PBE+D3 predicts that Cs2SnZnBr6 [I4/m] has an electron band mass of 0.24 m₀. In experiments on C (diamond, Fd-3m) at ambient pressure, the electron mass is 0.386 m_e (single crystal, conductivity, time-resolved cyclotron resonance). GFN1-xTB (tight binding) predicts that hexagonal diamond (C) (P = 4 GPa) has an electron band mass of 0.51 m₀. Measurements on InAs (F-43m) find a shear modulus of 29.5 GPa (isotropic average of measured elastic constants) and a Young's modulus of 76 GPa (polycrystal). DFT (LDA) predicts that WZ InAs (remark: doubtful) has a shear modulus (VRH average) of 25.43 GPa, an aggregate Young's modulus Y (VRH) of 67.00 GPa, an elastic stiffness c11 of 96.89 GPa, an elastic stiffness c12 of 50.49 GPa, an elastic stiffness c13 of 34.39 GPa and an elastic stiffness c33 of 117.7 GPa. DFT-r2SCAN gives a 2D slab of ZrSSe (in the SnSSe lattice) a ⟨dNN⟩ of 2.611 Å, a distance between the outermost atomic planes of 3.203 Å and an average Zr-site bond length (6 nearest neighbors) of 2.634 Å.